IrCo (P63/mmc), +3.6% biaxial strain in the (0001) plane; PBEsol (remark: not the ground state); magnetization M 1.08 μB/atom
CuNb (R3̄m, no. 166); rSCAN; DOS near EF (about ±0.2 eV) 0.835 states/eV per atom; average Fermi velocity 5.616 10⁵ m/s
In₄Cu₇Au (P3̄m1, no. 164); SCAN; DOS near EF (about ±0.4 eV) 0.217 states/eV per atom
Sn₃TeSe₅ (P3m1, no. 156); optB86b-vdW; V/N 27.2 A^3/atom
SnNbSr₂O₆ (P4/mmm, no. 123); PBEsol; heat of formation -2.61 eV/atom
Nb₃TaP₄ (C2, no. 5), uniaxial strain ε = -1.5% along [100]; PBEsol; total energy per atom referenced to zero strain 4.374 meV per atom; uniaxial normal stress (compression negative) -6.072 GPa
Ga₂BP₃ (Imm2, no. 44); r2SCAN+D4; wavenumber of the lowest-lying optical phonon at the Brillouin zone centre (negative if imaginary) 112.2 cm-1; relative permittivity εr (electronic contribution, averaged over directions) 9.666; long-wavelength index of refraction (isotropic average) 3.109
AgCd2CCl (Imma), Ima2 order; r2SCAN+D3(BJ)-ATM; computed bandgap energy 1.45 eV
RuCo₃Si₈ (Pmmm, no. 47); PBEsol; computed bandgap energy 0.00 eV
rock-salt AlAs (Fm-3m); PBEsol; bulk modulus 90 GPa; vs experimental value: AlAs (F-43m): bulk modulus 74 GPa (X-ray diffraction in a diamond anvil cell)
FeB-type MnB (Pnma, no. 62), spins antiparallel between neighbouring (010) planes; PBE; V/N 8.2 A^3/atom; vs experimental value: MnB (Pnma): volume 8.58 Å³/atom (diffraction)
half-Heusler BiCoZr, uniaxial strain ε = -1% along [001]; r2SCAN; V/N 19.6 A^3/atom